{"formula": "Al4GaScN6", "sg": "No. 8", "xc": "DFT-PBEsol", "mean electron mass [m_e]": 0.29}
{"formula": "alpha-moly disilicide", "xc": "PET-MAD-S 1.6 (machine-learned potential)", "remark": "without LO-TO splitting", "top optical phonon [cm-1]": 422, "experimental value": "highest zone-centre phonon = 440 cm⁻¹ (Raman scattering)"}
{"formula": "wurtzite Si0.5Ge0.5", "xc": "GFN1-xTB (tight binding)", "volume [Å³/atom]": 23.2}
{"formula": "VTaSe5", "sg": "No. 107", "case": "P = 4 GPa", "xc": "DFT-r2SCAN", "density of states within about 0.2 eV of the Fermi level [states/eV per atom]": 0.581}
{"formula": "Al6PAs3Sb2", "sg": "No. 25", "case": "ε_[010] = +1.2%, uniaxial", "xc": "r2SCAN+rVV10", "calculated smallest direct gap [eV]": 1.006}
{"formula": "InSr2LiSb2", "sg": "No. 31", "xc": "DFT-PBE", "calculated band gap [eV]": 0.00}
{"formula": "indium monoarsenide", "case": "(001)-plane biaxial strain: +2%", "xc": "GFN1-xTB (tight binding)", "lowest optical phonon at the zone centre (negative if imaginary) [cm⁻¹]": 221.3}
{"formula": "GeSiN2O", "sg": "No. 8", "xc": "DFT (LDA)", "calculated band gap [eV]": 3.68}
{"formula": "AlGaInAs3", "sg": "No. 156", "xc": "DFT-PBE", "energy of formation [eV/atom]": -0.34}
{"formula": "Al5P2As2Sb", "sg": "No. 44", "xc": "WC", "calculated band gap [eV]": 0.87}
{"formula": "CoMnLi2P2", "sg": "No. 115", "xc": "PET-OMat-S (machine-learned potential)", "remark": "without LO-TO splitting", "top optical phonon [cm-1]": 401}
{"formula": "TiZr2HfO8", "sg": "No. 21", "case": "ε_[001] = +1.6%, uniaxial", "xc": "PET-OMat-S (machine-learned potential)", "remark": "without LO-TO splitting", "top optical phonon [cm-1]": 784}